Formula  Space group  Case  Method  Remark  Result  measured
ordered Ta0.5Nb0.5C  Ama2, no. 40  -  DFT-PBE  doubtful: it includes the strain energy of another functional's geometry  E − E(P-6m2 ordering) 0.389 meV/atom  -
AlP  R-3m, no. 166  -  DFT-r2SCAN  -  electronic density of states near the Fermi level (within about 0.2 eV) 0.411 states/eV per atom; average electron speed at the Fermi level 14.86 10⁵ m/s  -
Ni3Pd2  Immm, no. 71  without spin polarization  DFT-PBE  doubtful  electronic density of states near the Fermi level (within about 0.4 eV) 1.898 states/eV per atom  -
YRu2  P63/mmc  -  LAK  doubtful: it includes the strain energy of another functional's geometry  formation energy per atom -0.33 eV/atom  -
ordered In0.75Ga0.25N  R3m, no. 160  -  CHGNet 0.3.0 (machine-learned potential)  -  average volume per atom 15.0 Å^3/atom  -
ZrHfO4  P-4m2  +3.6% uniaxial strain along [110], other dimensions held  DFT-PBE  -  mean NN distance 2.086 Å; min. Zr–1NN distance 2.091 Å; distance from Zr to its farthest first-shell neighbor 2.091 Å  -
ω-Ti  -  external pressure of 8 GPa  PET-OMAD-S (machine-learned potential)  -  average volume per atom 15.4 Å^3/atom  Ti (P63/mmc) at ambient pressure: volume 17.66 Å³/atom (diffraction)
V2TaNbO8  Immm  no spin  DFT-r2SCAN  doubtful  electronic density of states near the Fermi level (within about 0.4 eV) 0.855 states/eV per atom  -
CMoN2Ta2  P-6m2, no. 187  -  DFT-PBEsol  -  density 13.01 g/cm³; mean NN distance 2.189 Å; unit cell dimension a 2.930 Å; c 8.546 Å; average Mo-site bond length (6 nearest neighbors) 2.168 Å  -
GeTi  F-43m, no. 216  -  DFT-PBE  -  density 4.008 g/cm³; mean NN distance 2.531 Å; unit cell dimension a 5.845 Å; average Ti-site bond length (4 nearest neighbors) 2.531 Å  GeTi (orthorhombic, Pmm2): density 5.86 g/cm³
Ge8Lu4Pd  Pmm2, no. 25  external pressure of 2.5 GPa  DFT-PBE  -  electronic density of states near the Fermi level (within about 0.4 eV) 0.355 states/eV per atom  -
ordered Ge0.5Si0.5O2  P21, no. 4  -  DFT-PBE  doubtful  mean NN distance 1.645 Å  -